With PBE+D3(BJ), we obtain for ZrSnSe4 (C2/m) (+1% uniaxial strain along [001]) (remark: doubtful) a density of states within about 0.2 eV of the Fermi level of 0.251 states/eV per atom.
With SevenNet-l3i5 (machine-learned potential), we obtain for Hf3SnO8 (P-4m2) a volume of 11.5 Å³/atom.
With DFT-r2SCAN, we obtain for MgCr2O4 (I4_1/amd) (+1% biaxial strain in the (001) plane) a volume of 10.4 Å³/atom. Experiment gives unstrained MgCr2O4 (I41/amd) a volume of 10.31 Å³/atom (diffraction).
Calculations on Bi2IrCoO6 (P4mm) with revPBE yield a density of states within about 0.2 eV of the Fermi level of 0.682 states/eV per atom, a spin polarisation near the Fermi level of -72.81 % and a largest spin moment on one atom of 2.140 μB.
Calculations on Ga6NP5 (C222) with mBJ yield a hole mass (harmonic mean over directions) of 0.327 m_e.
Calculations on ZrMoSi4 (P2) with DFT-PBEsol yield a density of states within about 0.4 eV of the Fermi level of 0.293 states/eV per atom.
Calculations on ordered Ag2Sb0.5As0.5 (P4mm) with PET-MAD-S 1.6 (machine-learned potential) yield a formation energy of 0.15 eV/atom.
With DFT-PBE, we obtain for YSbGa4Al2N8 (I-4m2) a formation energy of -0.46 eV/atom.